formula, symmetry, case, theory, remark, result, measured
VOF₃, -, "neutral O-site vacancy in a sheet, calculated in a cell of 40 atoms", HSE, -, calculated largest energy gap near the Fermi level 2.784 eV; calculated gap between the highest occupied and lowest unoccupied levels 1.946 eV; net spin magnetic moment per cell 2 Bohr magnetons, -
Al5As3Se3, Pm, "neutral As interstitial, 33-atom cell", rVV10, -, calculated largest energy gap near the Fermi level 0.469 eV; calculated gap between the highest occupied and lowest unoccupied levels 0.065 eV, -
Sn3GeSi2, Cm, "Pb substituting for Sn (site 2 of 6), 1 in 18", HSE, -, calculated largest energy gap near the Fermi level 0.515 eV; calculated gap between the highest occupied and lowest unoccupied levels 0.515 eV, -
chalcopyrite InCuS₂, I4̄2d, "In-site Sr, 1 out of 8", GAM, -, calculated largest energy gap near the Fermi level 0.639 eV; calculated gap between the highest occupied and lowest unoccupied levels 0.000 eV, "undoped InCuS2 (chalcopyrite, I-42d): band gap 1.53 eV (single crystal, 300 K, spectroscopic ellipsometry)"
tetragonal CdCu₂GeSe₄, -, -, PBE0-1/3, -, calculated largest energy gap near the Fermi level 2.264 eV; calculated gap between the highest occupied and lowest unoccupied levels 2.264 eV, "band gap 1.29 eV (α, stannite type)"
IrNaK₂Cl₆, I4/m, "neutral H interstitial, calculated in a cell of 30 atoms", GGA-PBEsol, -, calculated largest energy gap near the Fermi level 1.397 eV; calculated gap between the highest occupied and lowest unoccupied levels 0.289 eV, -
Al₃GaB₂As₆, P3m1, "As-site Te (site 6 of 6), 1 out of 18", SCAN+rVV10, -, calculated largest energy gap near the Fermi level 0.581 eV; calculated gap between the highest occupied and lowest unoccupied levels 0.000 eV, -
Ag3AsO4, P-1, "Se substituting for O (2-fold site), 1 in 16", HSE, -, calculated largest energy gap near the Fermi level 1.246 eV; calculated gap between the highest occupied and lowest unoccupied levels 1.246 eV, undoped Ag3AsO4 (P-43n): band gap 1.6 eV (powder)
YScO3, Pnma, "Sr substituting for Sc, 1 in 8", HSE, -, calculated largest energy gap near the Fermi level 4.034 eV; calculated gap between the highest occupied and lowest unoccupied levels 1.985 eV; net spin magnetic moment per cell 1 Bohr magnetons; largest on-site spin moment 0.674 Bohr magnetons, YScO3 (amorphous): band gap 6.0 eV (film)
AlZn₂AgO₄, I4̄2m, "Al-site Pb, 1 out of 4", HSE, "doubtful: the moment doesn't fit the electron count, so bands are partly filled on this k-mesh", calculated largest energy gap near the Fermi level 0.604 eV; calculated gap between the highest occupied and lowest unoccupied levels 0.000 eV; net spin magnetic moment per cell 0.750 Bohr magnetons; largest on-site spin moment 0.113 Bohr magnetons, -
PdRb₂F₂Cl₂, Cmmm, "Cl-site Se, 1 out of 8", RS-DDH, -, calculated largest energy gap near the Fermi level 3.538 eV; calculated gap between the highest occupied and lowest unoccupied levels 3.538 eV; net spin magnetic moment per cell 1 Bohr magnetons; largest on-site spin moment 0.506 Bohr magnetons, -
Zn₂Cd₃S₄Te, Imm2, -, GGA-PBEsol, -, calculated largest energy gap near the Fermi level 0.357 eV; calculated gap between the highest occupied and lowest unoccupied levels 0.357 eV, -